Q: What does GGA-PBEsol give for scheelite-type YVO4 in I41/a?
A: The lowest optical-branch frequency at the BZ center (negative for an imaginary mode) is 149.3 cm^-1, the relative permittivity εr (electronic contribution, averaged over directions) is 5.101, the static refractive index n(0) averaged over directions is 2.259 and the birefringence (ne − no) is -0.101.
In experiments on YVO4 (I41/amd), the size of the birefringence is 0.2268 (single crystal, at 589 nm, positive uniaxial). In experiments on YVO4 (tetragonal, I41/amd), the refractive index is 2.1 (single crystal, average index).

Task: estimate the DFT-LDA result for AlInO3 in #160.
Answer: lowest optical-branch frequency at the BZ center (negative for an imaginary mode) 186.4 cm^-1

Q: What does rev-vdW-DF2 give for As2Ge2Te5 in #164 (+1.5% biaxial strain in the (0001) plane)?
A: The unit-cell parameter a is 4.213 Å, the c-axis length is 16.40 Å, the density is 6.147 g/cm^3, the average distance from each atom to its closest neighbor is 2.934 Å, the smallest first-neighbour distance of tellurium is 2.875 Å and the longest center-to-vertex distance in the Te coordination polyhedron is 3.044 Å.
Experimentally, unstrained As2Ge2Te5 (trigonal, P-3m1) has a = 4.084, c = 17.01 Å and a density of 6.3 g/cm³ (X-ray density).

Task: estimate the rev-vdW-DF2 result for α-GeSe in Pnma.
Answer: mean atomic volume 24 Å³/atom
In experiments on GeSe (Pnma), the volume is 22.57 Å³/atom (diffraction).

Task: estimate the PET-OMat-S (machine-learned potential) result for Al2As3In4Sb3 in #8.
Answer: Voigt–Reuss–Hill shear modulus 22.40 GPa, E_VRH 57.70 GPa, Voigt-Reuss-Hill Poisson ratio ν_VRH 0.288, HV (empirical estimate) 3.383 GPa, longitudinal wave speed cL in a polycrystal 3.887 km/s and S-wave velocity of the polycrystalline material 2.122 km/s

Q: What does GGA-PBE give for BiC2GaTi4 in #187 (-0.75% uniaxial strain along [0001])?
A: The mean ε_trans is 0.122 %.

Task: estimate the r2SCAN+D3(BJ) result for ordered MoS0.5Se1.5 in #164 (-0.75% biaxial strain in the (0001) plane).
Answer: mean atomic volume 20 Å³/atom

Q: What does r2SCAN+rVV10 give for HfNI in R-3m (remark: without LO-TO splitting)?
A: The top zone-centre optical mode is 623 cm^-1.

Q: What does GGA-PBEsol give for rock salt SbSn?
A: The incompressibility is 59 GPa.

Task: estimate the GGA-PBE result for Nb2O5 in #65 (+0.8% uniaxial strain along [100]).
Answer: calculated lowest direct band-gap energy E_dir 2.118 eV
When unstrained Nb2O5 (orthorhombic T-phase, Pbam) is measured, the band gap is 3.42 eV (powder, UV-vis spectroscopy).

Q: What does GGA-PBE give for ordered Sn0.5Si0.5C in #115?
A: The lowest optical-branch frequency at the BZ center (negative for an imaginary mode) is 230.8 cm^-1 and the relative permittivity εr (electronic contribution, averaged over directions) is 8.553.

Q: What does r²SCAN give for ordered Ge0.25Si0.75O2 in #5?
A: The smallest first-neighbour distance of germanium is 1.738 Å and the longest center-to-vertex distance in the Ge coordination polyhedron is 1.739 Å.

Task: estimate the MACE-MPA-0 (machine-learned potential) result for Al6Co5Rh in #123 (remark: without LO-TO splitting).
Answer: top zone-centre optical mode 374 cm^-1

Q: What does DFT-LDA give for Al4Se3Te3 in P2/m?
A: The formation energy is -0.6 eV/atom.

Q: What does PET-OMAD-S (machine-learned potential) give for GaO4TlZn in #160 (+2% uniaxial strain along [11-20])?
A: The E(ε) − E(0) is 1.753 meV/atom and the σ (uniaxial, tension positive) is 2.267 GPa.

Task: estimate the PET-OMat-S (machine-learned potential) result for AgAu2InSn in #156 (+2.4% biaxial strain in the (10-10) plane).
Answer: E(ε) − E(0) 0.354 meV/atom and half-trace of the in-plane stress tensor (compression negative) 0.160 GPa